First-principles data

Q: What does PBE give for rhombohedral Sb (P = 1 GPa) (remark: doubtful: the k-mesh, or the interpolation on it, may be too coarse)?
A: The near-Fermi-level density of states (DOS, window half-width ≈ 0.2 eV) is 0.063 states/eV per atom.

Task: estimate the LDA result for Hf₄CN₃ [R3̄m].
Answer: near-Fermi-level density of states (DOS, window half-width ≈ 0.2 eV) 0.272 states/eV per atom

Q: What does LDA give for ZrTi₃Si₄ [Pmm2] (remark: doubtful: it relaxed to a cell whose proportions differ from the given one's by over 8%)?
A: The near-Fermi-level density of states (DOS, window half-width ≈ 0.2 eV) is 0.545 states/eV per atom.

Q: What does PBEsol give for CuSn₃ [C2/m] (P = 2 GPa)?
A: The near-Fermi-level density of states (DOS, window half-width ≈ 0.2 eV) is 0.443 states/eV per atom.

Task: estimate the PBEsol result for rock-salt SiC [Fm3̄m] (+2% biaxial strain parallel to (001)).
Answer: near-Fermi-level density of states (DOS, window half-width ≈ 0.2 eV) 0.153 states/eV per atom, average Fermi velocity 5.086 10⁵ m/s, E(ε) − E(0) 8.434 meV/atom and direction-averaged in-plane stress σ_ip (positive for tension) 8.425 GPa

Task: estimate the rev-vdW-DF2 result for InGaBiCl [P3m1] (lattice parameters set to InGaSbCl values).
Answer: near-Fermi-level density of states (DOS, window half-width ≈ 0.2 eV) 0.337 states/eV per atom

Q: What does PBEsol give for Ti₃Co₃Ge₂Si [P6̄] (+2% biaxial strain parallel to (0001))?
A: The near-Fermi-level density of states (DOS, window half-width ≈ 0.2 eV) is 0.926 states/eV per atom, the E(ε) − E(0) is 8.541 meV/atom and the direction-averaged in-plane stress σ_ip (positive for tension) is 4.780 GPa.

Q: What does PBEsol give for RuIr [P4/mmm]?
A: The near-Fermi-level density of states (DOS, window half-width ≈ 0.2 eV) is 0.893 states/eV per atom and the average Fermi velocity is 6.964 10⁵ m/s.

Task: estimate the r2SCAN result for HfTi₃VN₅ [Cm] (+2% biaxial strain parallel to (100)).
Answer: near-Fermi-level density of states (DOS, window half-width ≈ 0.2 eV) 0.365 states/eV per atom and direction-averaged in-plane stress σ_ip (positive for tension) 10.41 GPa

Task: estimate the WC result for Co₂Ni₂GeSi₃ [Pm] (+0.8% biaxial strain parallel to (001)).
Answer: near-Fermi-level density of states (DOS, window half-width ≈ 0.2 eV) 0.375 states/eV per atom, E(ε) − E(0) 1.456 meV/atom and direction-averaged in-plane stress σ_ip (positive for tension) 2.351 GPa

Task: estimate the LDA result for WReS4 [P-6m2].
Answer: near-Fermi-level density of states (DOS, window half-width ≈ 0.2 eV) 0.623 states/eV per atom and maximum atom-resolved spin moment 0.000 Bohr magnetons

Task: estimate the AM05 result for LiPbSi [P6₃/mmc] (remark: doubtful).
Answer: near-Fermi-level density of states (DOS, window half-width ≈ 0.2 eV) 0.377 states/eV per atom

Task: estimate the PBE result for Ga₃AlN₂As₂ [Cm].
Answer: near-Fermi-level density of states (DOS, window half-width ≈ 0.2 eV) 0.149 states/eV per atom

Task: estimate the PBEsol result for HfNbN₂ [P4/mmm].
Answer: near-Fermi-level density of states (DOS, window half-width ≈ 0.2 eV) 0.422 states/eV per atom, Voigt–Reuss–Hill shear modulus 163.3 GPa, VRH-averaged elastic modulus E 416.9 GPa, single-crystal elastic constant C11 520.6 GPa, single-crystal elastic constant C12 293.4 GPa and single-crystal elastic constant C13 124.6 GPa

Q: What does PBEsol give for Mn₃SnC [Pm3̄m] (-1.2% biaxial strain parallel to (111))?
A: The near-Fermi-level density of states (DOS, window half-width ≈ 0.2 eV) is 0.734 states/eV per atom, the spin polarization P close to the Fermi level is -39.79 %, the maximum atom-resolved spin moment is 1.034 Bohr magnetons, the E(ε) − E(0) is 4.519 meV/atom and the direction-averaged in-plane stress σ_ip (positive for tension) is -5.373 GPa.
Experiment gives unstrained Mn3SnC (cubic antiperovskite, Pm-3m) an ordered moment of 2.3 μB (for Mn, 6 K, neutron powder diffraction).

Q: What does LDA give for PbAlGeH [P3m1] (+1.5% uniaxial strain along [0001])?
A: The near-Fermi-level density of states (DOS, window half-width ≈ 0.2 eV) is 0.129 states/eV per atom, the E(ε) − E(0) is 0.628 meV/atom and the uniaxial tensile stress (negative in compression) is 0.632 GPa.

Task: estimate the r2SCAN result for Mg₃Au [P6₃/mmc] (lattice parameters set to Mg₃Ir values) (remark: doubtful).
Answer: near-Fermi-level density of states (DOS, window half-width ≈ 0.2 eV) 0.274 states/eV per atom

Q: What does PBE+D3(BJ) give for V₂SSe₃ [P3m1] (+2% equibiaxial strain in (0001), other strain components zero)?
A: The near-Fermi-level density of states (DOS, window half-width ≈ 0.2 eV) is 0.368 states/eV per atom, the spin polarization P close to the Fermi level is -42.95 %, the maximum atom-resolved spin moment is 0.863 Bohr magnetons, the E(ε) − E(0) is 8.046 meV/atom and the direction-averaged in-plane stress σ_ip (positive for tension) is 3.625 GPa.

Task: estimate the SCAN result for W2Si3C5 [I-4m2] (remark: doubtful: the average over energy may be far from the value at the Fermi level itself, and can even change the other way).
Answer: near-Fermi-level density of states (DOS, window half-width ≈ 0.2 eV) 0.307 states/eV per atom

Q: What does PBE give for rock-salt ZrN [Fm3̄m] (+1% [111] uniaxial strain)?
A: The near-Fermi-level density of states (DOS, window half-width ≈ 0.2 eV) is 0.335 states/eV per atom, the average Fermi velocity is 10.16 10⁵ m/s, the E(ε) − E(0) is 1.290 meV/atom and the uniaxial tensile stress (negative in compression) is 3.114 GPa.

Task: estimate the r2SCAN result for rock-salt LaSb.
Answer: near-Fermi-level density of states (DOS, window half-width ≈ 0.2 eV) 0.090 states/eV per atom

Q: What does r2SCAN give for TaW₆Mo [P2/m] (+1% biaxial strain parallel to (001))?
A: The near-Fermi-level density of states (DOS, window half-width ≈ 0.2 eV) is 0.386 states/eV per atom.

Q: What does AM05 give for MgSiPAs [R3m] (+1.5% biaxial strain parallel to (0001))?
A: The near-Fermi-level density of states (DOS, window half-width ≈ 0.2 eV) is 0.354 states/eV per atom and the average Fermi velocity is 3.135 10⁵ m/s.

Q: What does LDA give for Ga₃Li [Pm3̄m] (-0.8% biaxial strain parallel to (111))?
A: The near-Fermi-level density of states (DOS, window half-width ≈ 0.2 eV) is 0.328 states/eV per atom, the E(ε) − E(0) is 0.452 meV/atom and the direction-averaged in-plane stress σ_ip (positive for tension) is -0.673 GPa.

Task: estimate the PW91 result for Au₆SnGe [Pmm2].
Answer: near-Fermi-level density of states (DOS, window half-width ≈ 0.2 eV) 0.279 states/eV per atom

Task: estimate the PBE result for MgZn₅Sb₄ [P4̄2m] (P = 3 GPa) (remark: doubtful).
Answer: near-Fermi-level density of states (DOS, window half-width ≈ 0.2 eV) 0.182 states/eV per atom

Q: What does PBEsol give for Ga₂TeSe [R3̄m] (-1% biaxial strain parallel to (112̄0)) (remark: doubtful: the k-mesh, or the interpolation on it, may be too coarse)?
A: The near-Fermi-level density of states (DOS, window half-width ≈ 0.2 eV) is 0.393 states/eV per atom.

Q: What does PBE give for ZrMoN₂ [P6̄m2] (+1% biaxial strain parallel to (0001))?
A: The near-Fermi-level density of states (DOS, window half-width ≈ 0.2 eV) is 0.263 states/eV per atom, the average Fermi velocity is 2.264 10⁵ m/s, the E(ε) − E(0) is 3.759 meV/atom and the direction-averaged in-plane stress σ_ip (positive for tension) is 5.357 GPa.

Q: What does PBEsol give for Hf₃Ti₃C₄ [P3m1] (remark: doubtful)?
A: The near-Fermi-level density of states (DOS, window half-width ≈ 0.2 eV) is 0.262 states/eV per atom.

Q: What does rev-vdW-DF2 give for K₂WCl₆ [Fm3̄m] (+1% biaxial strain parallel to (001))?
A: The near-Fermi-level density of states (DOS, window half-width ≈ 0.2 eV) is 1.133 states/eV per atom.

Task: estimate the rSCAN result for rock-salt ZnTe.
Answer: near-Fermi-level density of states (DOS, window half-width ≈ 0.2 eV) 0.441 states/eV per atom and average Fermi velocity 6.085 10⁵ m/s

Task: estimate the r2SCAN result for Sr₂HfFeO₆ [Fm3̄m] (+1.6% equibiaxial strain in (001), other strain components zero) (remark: doubtful).
Answer: near-Fermi-level density of states (DOS, window half-width ≈ 0.2 eV) 0.145 states/eV per atom, spin polarization P close to the Fermi level 99.99 %, maximum atom-resolved spin moment 3.482 Bohr magnetons and E(ε) − E(0) -14.96 meV/atom